Computed values

monoclinic CaV₂O₆ (calcium metavanadate) in C2/m, (110)-oriented surface, film 6.9 angstroms in thickness by PBEsol → electron affinity (EA) 4.67 eV
rhombohedral molybdenum disulfide, two-dimensional crystal, 4-layer by LDA (remark: doubtful) → electron affinity (EA) 4.43 eV [expt.: MoS2 (P63/mmc): electron affinity = 4 eV]
rock-salt lead sulfide, (110)-oriented surface, film 4.2 angstroms in thickness by r²SCAN → electron affinity (EA) 2.95 eV [expt.: PbS (Fm-3m): electron affinity = 4.6 eV (300 K)]
α-quartz SiO2 in P3221, (0001) surface, 9.1 Å film by PBE+D4 → electron affinity (EA) 4.62 eV [expt.: SiO2 (amorphous): electron affinity = 0.9 eV (300 K, approximate)]
Bi2O2Se in I4/mmm, (101) surface, 3.7 Å film by revPBE+D3(BJ) → electron affinity (EA) 3.04 eV
monoclinic WMoS₂Se₂ in Pm, two-dimensional crystal, layer number N = 1 by rev-vdW-DF2 (remark: doubtful) → electron affinity (EA) 4.48 eV
rhombohedral ordered Mg₀.₅Zn₀.₅O in R3̄m, (112̄0)-oriented surface, film 9.1 angstroms in thickness by LDA → electron affinity (EA) 3.90 eV
hexagonal ZnTe (zinc telluride) in P6₄22, (101̄0)-oriented surface, film 9.9 angstroms in thickness by HSE06@PBE → electron affinity (EA) 3.62 eV [expt.: ZnTe (F-43m): electron affinity = 3.53 eV]